First-principles data

Q: What does WC give for orthorhombic F5KNaORbTi (space group Imm2, no. 44) (remark: doubtful: it includes the strain energy of another functional's geometry)?
A: The formation energy per atom is -3.04 eV per atom.

Q: What does MACE-MPA-0 (machine-learned potential) give for rhombohedral ordered InP0.8Sb0.2 (space group R3m, no. 160)?
A: The formation energy per atom is -0.18 eV per atom.

Q: What does MS0 give for rhombohedral Pt5Zn3 (space group R-3m, no. 166)?
A: The formation energy per atom is -0.41 eV per atom.

Q: What does MS1 give for tetragonal AlW (space group P4/nmm, no. 129)?
A: The formation energy per atom is -0.11 eV per atom.

Q: What does r2SCAN+rVV10 give for hexagonal InNTi2 (space group P6_3/mmc, no. 194)?
A: The formation energy per atom is -1.27 eV per atom.

Task: estimate the optB88-vdW result for tetragonal CaSbSr (space group I4/mmm, no. 139).
Answer: formation energy per atom -0.95 eV per atom

Task: estimate the DFT-HSE06 result for monoclinic Al3BN2P2 (space group Cm, no. 8).
Answer: formation energy per atom -0.74 eV per atom

Task: estimate the PET-OMat-S (machine-learned potential) result for orthorhombic CrGa (space group Cmcm, no. 63) (remark: doubtful: it relaxed to a cell whose proportions differ from the given one's by over 8%).
Answer: formation energy per atom 0.16 eV per atom

As measured, RbN3 (I4/mcm) has a formation enthalpy of -0.4184 kJ/mol (298 K, tabulated standard enthalpy of formation).
Q: What does RPA@r2SCAN give for RbN3 (space group P4/mmm)?
A: The formation energy per atom is 0.00 eV per atom.

Q: What does r2SCAN+rVV10 give for Mn2PtNi9 (space group P-3m1) (remark: doubtful: it includes the strain energy of another functional's geometry)?
A: The formation energy per atom is -0.16 eV per atom.

Q: What does PET-OMAD-S (machine-learned potential) give for tetragonal Mg2PtSiSr (space group I4mm, no. 107)?
A: The formation energy per atom is -0.57 eV per atom.

Q: What does DFT-PBEsol give for TaTi2W3C3 (space group P3m1)?
A: The formation energy per atom is -0.46 eV per atom.

Q: What does BEEF-vdW give for rhombohedral AgNiSrZn (space group R3m, no. 160)?
A: The formation energy per atom is -0.13 eV per atom.

Q: What does DFT (LDA) give for monoclinic Hg4PbS3Se2 (space group C2/m, no. 12) (remark: doubtful: it includes the strain energy of another functional's geometry)?
A: The formation energy per atom is -0.23 eV per atom.

Task: estimate the DFT-r2SCAN result for orthorhombic ordered Mg0.5Hg0.5S (space group Pmn2_1, no. 31).
Answer: formation energy per atom -0.90 eV per atom

Task: estimate the BLYP result for tetragonal palladium monogermanide (PdGe) (space group P4/nmm, no. 129).
Answer: formation energy per atom -0.27 eV per atom

Q: What does DFT-r2SCAN give for trigonal C4HfSiTi2 (space group P3m1, no. 156)?
A: The formation energy per atom is -0.34 eV per atom.

Task: estimate the DFT-PBEsol result for monoclinic BeCuF4 (space group P2_1/c, no. 14).
Answer: formation energy per atom -2.19 eV per atom

Task: estimate the r2SCAN+D3(BJ) result for tetragonal ordered Zn0.4Cd0.6Te (space group I-4m2, no. 119).
Answer: formation energy per atom -0.51 eV per atom

Q: What does r2SCAN+rVV10 give for NiAs-type CrTe (space group P63/mmc)?
A: The formation energy per atom is -0.36 eV per atom.

Task: estimate the DFT-r2SCAN result for orthorhombic Al2Ga2N3P (space group Cmm2, no. 35).
Answer: formation energy per atom -0.79 eV per atom

Task: estimate the DFT-HSE06 result for Cu2InSb2 (space group P-3m1).
Answer: formation energy per atom 0.04 eV per atom

Task: estimate the vdW-DF result for trigonal BiCl6In (space group P312, no. 149).
Answer: formation energy per atom -1.40 eV per atom

Task: estimate the DFT-PBEsol result for triclinic CaMg3N6P2 (space group P1, no. 1).
Answer: formation energy per atom -1.05 eV per atom

Task: estimate the r2SCAN+SOC result for In3GaS2Se4 (space group P1) (remark: doubtful: it includes the strain energy of another functional's geometry).
Answer: formation energy per atom -0.70 eV per atom

Task: estimate the r2SCAN+SOC result for tetragonal RhSi3Sr (space group I4mm, no. 107).
Answer: formation energy per atom -0.62 eV per atom

Task: estimate the DFT-PBEsol result for trigonal C4Sn3Ti (space group P3m1, no. 156).
Answer: formation energy per atom 0.57 eV per atom

Q: What does DFT-r2SCAN give for tetragonal CuLaTe (space group P4/nmm, no. 129)?
A: The formation energy per atom is -0.83 eV per atom.

Q: What does DFT-r2SCAN give for CoNi2Mn (space group R-3m)?
A: The formation energy per atom is 0.03 eV per atom.

Task: estimate the DFT-r2SCAN result for monoclinic C2Zr3 (space group C2/m, no. 12).
Answer: formation energy per atom -0.94 eV per atom

Q: What does r2SCAN+D3(BJ)-ATM give for Ti6AgIn (space group Pm-3)?
A: The formation energy per atom is -0.08 eV per atom.

Task: estimate the DFT-PBEsol result for tetragonal La2SnY (space group P4/mmm, no. 123).
Answer: formation energy per atom -0.50 eV per atom